Simulation summary

At the DFT-LDA level, ordered Sn0.25Si0.75 (No. 156) (remark: doubtful: it includes the strain energy of another functional's geometry) shows a formation enthalpy of 0.15 eV/atom.

At the r2SCAN meta-GGA level, Ag5NiSn2 (No. 25) (remark: doubtful: it includes the strain energy of another functional's geometry) shows a formation enthalpy of 0.09 eV/atom.

According to r²SCAN+rVV10, a 2D slab of SnPb3O4 (No. 107) (thickness 1 layer) has a formation enthalpy of -1.31 eV/atom.

According to r²SCAN+D3(BJ), CuAg3Cl4 (P-43m) (remark: doubtful: it includes the strain energy of another functional's geometry) has a formation enthalpy of -0.55 eV/atom.

According to PBEsol+D3, Cu3Sn (P63/mmc) (remark: doubtful: it includes the strain energy of another functional's geometry) has a formation enthalpy of 0.00 eV/atom. Experiment gives Cu3Sn (phase not stated) a formation enthalpy of -8 kcal/mol (298 K).

According to MACE-MPA-0 (machine-learned potential), a 2D slab of W2MoReSe8 has a formation enthalpy of -0.52 eV/atom.

At the r2SCAN meta-GGA level, ordered SnTe0.5SSe0.5 (No. 8) (remark: doubtful: it includes the strain energy of another functional's geometry) shows a formation enthalpy of -0.35 eV/atom.

According to MACE-MPA-0 (machine-learned potential), Hf3MoW2N6 (No. 143) has a formation enthalpy of -0.86 eV/atom.

At the DFT-LDA level, Mg3Cu2Ag3 (No. 21) shows a formation enthalpy of -0.12 eV/atom.

At the AM05 level, VNbCN (No. 156) (remark: doubtful: it includes the strain energy of another functional's geometry) shows a formation enthalpy of -0.80 eV/atom.

At the r2SCAN meta-GGA level, Y3ScIn4Al4N12 (No. 156) shows a formation enthalpy of -0.95 eV/atom.

At the PET-MAD-S 1.6 (machine-learned potential) level, ordered Zr0.5Ti0.5Si2 (No. 13) shows a formation enthalpy of -0.50 eV/atom.

According to PET-OMAD-S (machine-learned potential), Rb3BrI2 (No. 123) has a formation enthalpy of -1.65 eV/atom.

According to DFT-LDA, Pb3SnGe2P6 (No. 157) has a formation enthalpy of 0.10 eV/atom.

According to DFT (PBEsol), B2 HfRu has a formation enthalpy of -0.79 eV/atom. As measured, HfRu (Pm-3m) has a formation enthalpy of -184 kJ/mol (by calorimetry).

At the DFT (PBE) level, Re3MoS3Se2Te3 (No. 8) (remark: doubtful: it includes the strain energy of another functional's geometry) shows a formation enthalpy of -0.18 eV/atom.

According to DFT (PBE), TiCoNiSi6 (No. 107) has a formation enthalpy of -0.38 eV/atom.

According to r2SCAN meta-GGA, NiAs-type SnCu (P63/mmc) (remark: doubtful: it includes the strain energy of another functional's geometry) has a formation enthalpy of 0.01 eV/atom.

At the r2SCAN meta-GGA level, Sc4Au4SnGe3 (P-43m) shows a formation enthalpy of -0.80 eV/atom.

At the r²SCAN+D3(BJ) level, a 2D slab of ordered W0.5Mo0.5STe (No. 8) (thickness 1 layer) shows a formation enthalpy of -0.51 eV/atom.

At the DFT (PBE) level, GeSnSiN4 (No. 8) shows a formation enthalpy of -0.08 eV/atom.

According to WC, YGaO3 (No. 161) (remark: doubtful: it includes the strain energy of another functional's geometry) has a formation enthalpy of -2.75 eV/atom.

At the PET-OMAD-S+D3(BJ) (machine-learned potential) level, ordered BiSbS1.5Te0.5Se (No. 8) shows a formation enthalpy of -0.32 eV/atom.

According to DFT (PBE), ZrSnN2Cl2 (No. 12) (remark: doubtful: it includes the strain energy of another functional's geometry) has a formation enthalpy of -0.96 eV/atom.

At the DFT (PBEsol) level, cubic palladium diselenide (remark: doubtful: it includes the strain energy of another functional's geometry) shows a formation enthalpy of -0.28 eV/atom.

According to r2SCAN meta-GGA, Na2PdC2 (No. 164) has a formation enthalpy of -0.09 eV/atom.

At the PBE+D3(BJ) level, Ga2InAsSb2 (I-4m2) (remark: doubtful: it includes the strain energy of another functional's geometry) shows a formation enthalpy of 0.03 eV/atom.

According to MACE-MPA-0 (machine-learned potential), MgCd4ZnO6 (No. 8) has a formation enthalpy of -1.43 eV/atom.

According to PET-MAD-S 1.6 (machine-learned potential), a sheet of TaSnS3Se (Pm) (1 layer) (remark: doubtful: it includes the strain energy of another functional's geometry) has a formation enthalpy of -0.77 eV/atom.

At the DFT (PBEsol) level, NiRu3Al4 (Im-3m) shows a formation enthalpy of -0.68 eV/atom.

At the DFT (PBEsol) level, HfTiZr2O8 (C222) (remark: doubtful: it includes the strain energy of another functional's geometry) shows a formation enthalpy of -3.39 eV/atom.

According to DFT (PBEsol), 2H-copper aluminum dioxide has a formation enthalpy of -2.08 eV/atom.